Calculated properties

Crystal & Symmetry & Functional & Result & observed \\
\hline
cubic BaSrHfSnO$_6$ & F$\bar{4}$3m, #216 & LDA & volume 13.6 Å³/atom & - \\
tetragonal Y$_2$Sc$_2$GaN$_5$ & I4/mmm, #139 & PET-MAD-S 1.6 (machine-learned potential) & volume 12.6 Å³/atom & - \\
rutile GeO2 & P42/mnm & PBE0@PBE & computed band gap 3.69 eV & band gap 4.68 eV (rutile, 10 K, optical absorption) \\
ScAlN2 & P3m1 & r2SCAN & volume 12.4 Å³/atom & - \\